DFT results

| Compound | Symmetry | Case | Method | Result | experimental value |
|---|---|---|---|---|---|
| barium selenite (BaSeO<sub>3</sub>) | P2<sub>1</sub>/m, #11 | - | DFT-PBEsol | density ρ 5.155 g/cm^3; average nearest-neighbor distance ⟨d<sub>NN</sub>⟩ 1.924 Å; cell length a 4.646 Å; b 5.642 Å; c lattice constant 6.792 Å; conventional unit cell angle β 107.0 degrees | a = 4.677, b = 5.645, c = 6.851 Å (single crystal, single-crystal X-ray diffraction, on the paper's own axes) |
| B1 table salt | - | - | DFT-PBEsol | density ρ 2.208 g/cm^3; average nearest-neighbor distance ⟨d<sub>NN</sub>⟩ 2.801 Å; cell length a 5.602 Å; mean distance between the chlorine site and the 6 closest atoms 2.801 Å | density 2.17 g/cm³ (halite, 298 K), a = 5.64 Å (cubic) |
| AlInN<sub>2</sub> | C2/m, #12 | - | DFT-r2SCAN | density ρ 6.615 g/cm^3; average nearest-neighbor distance ⟨d<sub>NN</sub>⟩ 2.102 Å; cell length a 16.13 Å; b 3.092 Å; c lattice constant 5.444 Å; conventional unit cell angle β 109.6 degrees | - |
| Hf2NCl | P-6m2 | - | DFT-PBE | density ρ 11.40 g/cm^3; average nearest-neighbor distance ⟨d<sub>NN</sub>⟩ 2.422 Å; cell length a 3.097 Å; c lattice constant 7.124 Å; mean distance between the hafnium site and the 3 closest atoms 2.311 Å | - |
| Ga<sub>2</sub>PSb | P4/mmm, #123 | - | DFT-r2SCAN | density ρ 5.927 g/cm^3; average nearest-neighbor distance ⟨d<sub>NN</sub>⟩ 2.722 Å; cell length a 3.878 Å; c lattice constant 5.444 Å; mean distance between the gallium site and the 6 closest atoms 2.735 Å | - |
| ZrS2 | P42/nmc | - | DFT (LDA) | density ρ 4.386 g/cm^3; average nearest-neighbor distance ⟨d<sub>NN</sub>⟩ 2.524 Å; cell length a 4.340 Å; c lattice constant 6.246 Å; mean distance between the sulfur site and the 2 closest atoms 2.524 Å | ZrS2 (hexagonal, P-3m1): density 3.82 g/cm³ (theoretical density) |
| TaHfLi<sub>2</sub> | Pmm2, #25 | - | DFT-PBEsol | density ρ 8.417 g/cm^3; average nearest-neighbor distance ⟨d<sub>NN</sub>⟩ 2.780 Å; cell length a 2.812 Å; b 5.332 Å; c lattice constant 4.912 Å; mean distance between the hafnium site and the 12 closest atoms 2.983 Å | - |
| In3P2As | Cm | Cm order with 39% unlike pairs | DFT-r2SCAN | density ρ 5.003 g/cm^3; average nearest-neighbor distance ⟨d<sub>NN</sub>⟩ 2.571 Å; cell length a 15.64 Å; b 4.216 Å; c lattice constant 10.06 Å; conventional unit cell angle β 105.7 degrees | - |
| Al3PSb2 | I4/mmm | - | DFT-PBE | density ρ 4.568 g/cm^3; average nearest-neighbor distance ⟨d<sub>NN</sub>⟩ 2.605 Å; cell length a 3.895 Å; c lattice constant 17.04 Å; mean distance between the aluminum site and the 6 closest atoms 2.801 Å | - |
| GeO2 | Pa-3 | - | DFT-PBE | density ρ 6.416 g/cm^3; average nearest-neighbor distance ⟨d<sub>NN</sub>⟩ 1.948 Å; cell length a 4.767 Å; min. NN distance for Ge 1.948 Å | GeO2 (phase not stated): density 4.228 g/cm³ (298 K) |
| AlY<sub>2</sub>Li | Fm-3m, #225 | - | DFT-PBEsol | density ρ 3.732 g/cm^3; average nearest-neighbor distance ⟨d<sub>NN</sub>⟩ 3.128 Å; cell length a 7.223 Å; mean distance between the yttrium site and the 8 closest atoms 3.128 Å | - |
| romarchite (stannous oxide) | - | - | r2SCAN+D3(BJ) | density ρ 6.494 g/cm^3; average nearest-neighbor distance ⟨d<sub>NN</sub>⟩ 2.217 Å; cell length a 3.795 Å; c lattice constant 4.783 Å; min. NN distance for Sn 2.217 Å | density 6.446 g/cm³ (tetragonal), a = 3.796 Å (litharge type (B10)) |
| Sr2HfTiO6 | C2/m | - | DFT-PBE | density ρ 6.327 g/cm^3; average nearest-neighbor distance ⟨d<sub>NN</sub>⟩ 2.109 Å; cell length a 9.843 Å; b 5.694 Å; c lattice constant 5.716 Å; conventional unit cell angle β 125.4 degrees | - |
| AlGa<sub>2</sub>As<sub>3</sub> | C222<sub>1</sub>, #20 | - | DFT-PBE | density ρ 4.572 g/cm^3; average nearest-neighbor distance ⟨d<sub>NN</sub>⟩ 2.484 Å; cell length a 5.742 Å; b 17.23 Å; c lattice constant 5.745 Å | - |
| WZrN<sub>2</sub> | Pmm2, #25 | - | DFT (LDA) | density ρ 11.74 g/cm^3; average nearest-neighbor distance ⟨d<sub>NN</sub>⟩ 2.182 Å; cell length a 2.857 Å; b 2.929 Å; c lattice constant 5.125 Å; mean distance between the zirconium site and the 6 closest atoms 2.263 Å | - |
| diarsenic trioxide (As<sub>2</sub>O<sub>3</sub>) | P-3m1, #164 | - | DFT-PBE | density ρ 5.518 g/cm^3; average nearest-neighbor distance ⟨d<sub>NN</sub>⟩ 2.153 Å; cell length a 3.552 Å; c lattice constant 5.448 Å; mean distance between the arsenic site and the 7 closest atoms 2.274 Å | As2O3 (arsenolite, Fd-3m): density 3.87 g/cm³ (298 K, X-ray density) |